DFT results

Calculations on intermetallic MoCu2 (Fd-3m, no. 227) (same cell size and shape as MoNi2) with r²SCAN yield an electron-phonon coupling constant λ of 0.362 and an electron mean free path λ (300 K) of 4.716 nm.
With CHGNet 0.3.0 (machine-learned potential), we obtain for Mn2CoGe (manganese cobalt germanide) (F-43m, no. 216) (-1.5% uniaxial strain parallel to [001]) an E_strained − E_unstrained of 0.219 meV atom⁻¹ and a uniaxial stress (tension positive) of -0.467 GPa.
Calculations on Y2SSe2 (Immm) with r²SCAN yield a B_0 of 49 GPa.
Calculations on In2 Mg1 S2 Te2 (C2, no. 5) with mBJ yield an average electron effective mass of 0.30 mₑ.
Calculations on alpha-Ti with MS-PBEl yield an atomic volume of 17.4 Å3/atom. In experiments on it, the volume is 17.66 Å³/atom (diffraction).
With r2SCAN+D3(BJ), we obtain for Kr (Pm-3n, no. 223) an atomic volume of 49.4 Å3/atom.
Calculations on Ba1 Li2 Mg1 O8 V2 (P-3, no. 147) with PBEsol yield an atomic volume of 12.0 Å3/atom.
Calculations on hexagonal Pd2Ge ([0001], [11-20] shear strain component = +5.4%) with r²SCAN yield a mean nearest-neighbour distance of 2.520 Å, a shortest Pd–X distance (X in the first shell) of 2.448 Å and a longest center-to-vertex distance in the Pd coordination polyhedron of 2.981 Å.
With AM05, we obtain for half-Heusler TiIrSb a formation energy of -0.79 eV atom⁻¹.
With r²SCAN, we obtain for intermetallic LaCu3 (R-3m, no. 166) (same cell size and shape as SrCu3) a density of states within about 0.2 eV of the Fermi energy of 0.681 states/eV per atom, an average Fermi velocity of 4.312 10⁵ m/s, a direction-averaged ω_p of 4.626 eV, a Drude ħω_p (ab-plane component) of 5.053 eV, a Drude ħω_p (c-axis component) of 3.625 eV and a (ρλ)_avg over directions of 11.62 10⁻¹⁶ Ω m².
Calculations on Mn2OsSi (manganese osmium silicide) (F-43m, no. 216) with HISS (remark: not the ground state) yield a C44 of 121.4 GPa, a largest single-site spin moment (m_max) of 4.236 μB, a Hill-averaged Poisson ratio of 0.334, a polycrystalline longitudinal elastic wave velocity v_l of 5.350 km s⁻¹, a polycrystalline transverse sound velocity of 2.673 km s⁻¹ and a Debye temperature from elastic wave velocities of 373.0 K.
With PBEsol, we obtain for AlInSiS (Cc) (remark: doubtful) an ε_s of 15.1.
With HSE03, we obtain for intermetallic CaNi2AgZn2 (P-3m1, no. 164) a density of states within about 0.2 eV of the Fermi energy of 0.436 states/eV per atom.
With LDA, we obtain for Ni1 O6 Sr1 Te1 (P312, no. 149) (remark: doubtful) an ε_s of 10.4.
Calculations on Ca2 Cd1 Se4 Te2 Zn3 (P1, no. 1) with MACE-MPA-0+D3(BJ) (machine-learned potential) yield a formation energy of -0.93 eV atom⁻¹.
With r2SCAN+SOC, we obtain for IrPtGe (iridium platinum germanide) (P-62m, no. 189) a density of states within about 0.2 eV of the Fermi energy of 0.722 states/eV per atom.